DFT results

Experimentally, SbF3 (Ama2) has a density of 4.4 g/cm³ (298 K).
Q: What does HSE06+D3 give for SbF<sub>3</sub> (Imm2)?
A: The computed least direct gap is 6.73 eV, the density is 4.54 g/cm³ and the energy above competing phases is 21 meV/atom.

Task: estimate the HSE06 result for Hg2UO4 (P2/m).
Answer: computed least direct gap 3.18 eV

Experiment gives BaBiO2Cl (Cmcm) a band gap of 3.71 eV (powder, UV-vis diffuse reflectance).
Task: estimate the HSE06 result for BaBiO2Cl (Cmcm).
Answer: computed least direct gap 4.39 eV and computed band gap with spin-orbit coupling 4.08 eV

Task: estimate the HSE06 result for Be2TiO4 (P21212).
Answer: computed least direct gap 4.58 eV

Q: What does HSE06 give for SrMg<sub>2</sub>Cl<sub>6</sub> (P-31m)?
A: The computed least direct gap is 6.96 eV.

Q: What does HSE06 give for MgBe<sub>2</sub>Cl<sub>6</sub> (P2<sub>1</sub>/c)?
A: The computed least direct gap is 6.61 eV.

Q: What does HSE06 give for Na<sub>3</sub>AlF<sub>6</sub> (R3)?
A: The computed least direct gap is 9.31 eV.

Q: What does HSE06 give for KSn<sub>3</sub>SbTe<sub>5</sub> (R3m)?
A: The computed least direct gap is 0.34 eV.